Calculated properties

compound & symmetry & case & functional & remark & result & measured \\
\hline
ScRhGe & P-62m, no. 189 & -0.8% uniaxial strain along [11-20] & r2SCAN meta-GGA & - & density of states within about 0.2 eV of the Fermi level 0.350 states/eV per atom; energy relative to the unstrained cell 0.601 meV/atom; uniaxial stress, positive in tension -1.615 GPa & - \\
Ta2Sn3Te10 & P-3m1 & - & HSE06+D3(BJ) & - & computed band gap 0.0 eV & - \\
MgBi2O4 & C2/m, no. 12 & at 6 GPa & GGA-PBEsol & - & hole mass (harmonic mean over directions) 0.831 m_e & - \\
Zr2CoNiPb2 & P-4m2, no. 115 & - & MACE-MPA-0 (machine-learned potential) & - & elastic constant C44 51.28 GPa; Poisson's ratio (Hill average) 0.313; longitudinal speed of sound in a polycrystal 4.455 km/s; transverse speed of sound in a polycrystal 2.326 km/s; elastic Debye temperature 284.0 K & - \\
PtBr2 (platinum(II) bromide) & Pa-3, no. 205 & - & r2SCAN meta-GGA & - & computed band gap 0.0 eV & - \\
Bi2PbO5 & Cmc21 & - & HSE06 hybrid DFT & - & computed smallest direct gap 2.428 eV; median energy of the optical transitions 7.163 eV & - \\
Sb4S3 & R-3m, no. 166 & - & PET-OMat-S (machine-learned potential) & doubtful: it includes the strain energy of another functional's geometry & formation energy -0.1 eV per atom & - \\
MoF6 & Pnma & +0.75% uniaxial strain along [001] & rev-vdW-DF2 & - & volume 15 Å³ per atom & unstrained MoF6 (Pnma): volume 14.84 Å³/atom (diffraction) \\
MnNi7 & Fm-3m, no. 225 & at 8 GPa & OFR2 & - & magnetic moment 1.0 μB per atom & - \\
MnN2Se2 & C2/m, no. 12 & spins parallel & HSE12 & - & computed band gap 0.0 eV & - \\
Ta2Nb2MoP5 & P-6m2, no. 187 & -2.25% uniaxial strain along [11-20] & GGA-PBEsol & - & computed band gap 0.0 eV & - \\
InGa2Al3N6 & P3m1, no. 156 & - & r2SCAN meta-GGA & - & elastic constant C33 389.2 GPa; elastic constant C44 88.14 GPa; Poisson's ratio (Hill average) 0.267; Vickers hardness (empirical estimate) 15.98 GPa; longitudinal speed of sound in a polycrystal 8.140 km/s; transverse speed of sound in a polycrystal 4.592 km/s & - \\
Cr4Al2SiC & P-6m2, no. 187 & - & GGA-PBEsol & - & magnetic moment 0.2 μB per atom & - \\
Hf5TiRh8In2 & P2/m, no. 10 & +2.4% biaxial strain in the (100) plane & r2SCAN meta-GGA & - & density of states within about 0.4 eV of the Fermi level 0.617 states/eV per atom; energy relative to the unstrained cell 14.11 meV/atom; mean in-plane stress, positive in tension 5.380 GPa & - \\
Ga3Al4BN8 & P3m1 & - & PET-OMat-S (machine-learned potential) & - & elastic constant C11 250.5 GPa; elastic constant C12 223.6 GPa; elastic constant C13 87.09 GPa; elastic constant C33 419.9 GPa; elastic constant C44 92.99 GPa & - \\
TaCoSi & F-43m, no. 216 & - & GGA-PBEsol & - & lowest optical phonon at the zone centre (negative if imaginary) 270.3 cm⁻¹ & - \\